1. Ca$_2$V$_2$O$_7$ (calcium pyrovanadate) (P4$_1$2$_1$2): r²SCAN E$_f$ -3.02 eV atom⁻¹; vs observed: Ca2V2O7 (P-1): formation enthalpy -3083 kJ/mol (298 K, Kubaschewski's thermochemical tables)
2. ZrNb$_{11}$N (P4/mmm), NM calculation: r²SCAN E$_f$ -0.28 eV atom⁻¹